Cd4S3SeTe2Zn2 in C2 was studied in r²SCAN, where its conduction-band effective mass equals 0.12 m₀.
AuC2K in P42/mmc was studied in LDA (remark: doubtful: it relaxed to a cell whose proportions differ from the given one's by over 8%), where its V/N equals 22.3 Å3/atom.
Within HSE06, MgS2Sr in P4/mmm is found to have a conduction-band effective mass of 0.21 m₀.
Within r²SCAN, CoCu2NiRu2Ti6 in I4mm is found to have an E_f of -0.40 eV per atom.
Within r2SCAN+rVV10, AgF8Y2 in C2/m is found to have a calculated energy band gap of 0.00 eV.
CLi in Immm was studied in HSE06, where its calculated direct gap E_g,dir equals 4.765 eV.
Within optB88-vdW, InB3P2As2 in Amm2 is found to have a density of electronic states g(E) within roughly 0.2 eV on either side of the Fermi level of 0.025 states/eV per atom.
Within PBEsol, Au2S in Pn-3m ([111] axis strained by +1.6%, remaining dimensions unchanged) is found to have a strain energy of 1.608 meV per atom and a tension-positive uniaxial stress of 1.376 GPa.
Within PET-OMAD-S (machine-learned potential), RuV5 in Cmmm (+0.75% isotropic strain within the (100) plane) (remark: without LO-TO splitting) is found to have a highest optical phonon frequency at Γ of 303 1/cm.
HfO4Zn2 in Imma was studied in SevenNet-l3i5+D3(BJ) (machine-learned potential), where its V/N equals 11.9 Å3/atom.
Within PET-OMat-S (machine-learned potential), β-Mg2Si (+1% [111] uniaxial strain) is found to have a V/N of 21.6 Å3/atom. As measured, unstrained Mg2Si (Fm-3m) has a volume of 21.34 Å³/atom (diffraction).
Within PBEsol, NTi2 in R-3m is found to have a V/N of 12.2 Å3/atom. Measurements on NTi2 (I41/amd) find a volume of 12.58 Å³/atom (diffraction).